According to HSE06@PBE, a nanosheet of GeS has a calculated band gap of 2.43 eV.
According to HSE06@PBE, GeO2 in Cc has a calculated band gap of 5.17 eV. Measurements on GeO2 (rutile, P42/mnm) find a band gap of 4.68 eV (10 K, optical absorption).
According to PBE0@PBE, LuCs3Br6 in Fm-3m (at 1 GPa) has a calculated band gap of 6.10 eV.
At the PBEsol level, InAl2PAs2 in Imm2 (-1.2% biaxial strain in the (010) plane) shows a calculated band gap of 1.25 eV.
At the HSEsol level, cotunnite-type PbF2 shows a calculated band gap of 5.49 eV. Experiment gives PbF2 (cubic, Fm-3m) a band gap of 5.0 eV.
At the HSE06@PBE level, ordered Mg0.5Zn0.5O in Pmc21 shows a calculated band gap of 3.74 eV. Measurements on Mg0.5Zn0.5O (alloy) find a band gap of 4.5 eV (film).
At the PBEsol level, ordered Ge0.5Sn0.5O2 in Cmmm shows a calculated band gap of 0.93 eV.
According to HSE06@PBE, a nanosheet of ordered BiBr1.5I1.5 (in-plane uniaxial ε = +4.8%, ⊥ shortest lattice translation, other dimensions kept constant) has a calculated band gap of 3.35 eV.
According to HSE06+D3(BJ), MgLiAs in P4/nmm (keeping the LiMgSb lattice) has a calculated band gap of 0.00 eV.
According to HSE06, Cd4SSe2Te in Pm ((010)-plane biaxial strain: +2.25%) has a calculated band gap of 1.13 eV.
According to PBE, ordered Ga0.5Al0.5Sb in R3m has a calculated band gap of 0.15 eV.
According to PBE+D3(BJ), MoWSSe3 in P3m1 has a calculated band gap of 0.73 eV.
According to LDA, ZrS2 in P-3m1 (-1.5% biaxial strain in the (0001) plane) has a calculated band gap of 0.44 eV. In experiments on unstrained ZrS2 (1T, P-3m1), the band gap is 1.7 eV.
At the PBE level, Ta2Mn2O7 in Fd-3m (remark: not the ground state) shows a calculated band gap of 1.36 eV.
At the PBEsol level, ZrHfCN in Cm shows a calculated band gap of 0.00 eV.
At the r²SCAN level, W3Ti4MoSi8 in Pm (+0.8% biaxial strain in the (010) plane) shows a calculated band gap of 0.00 eV.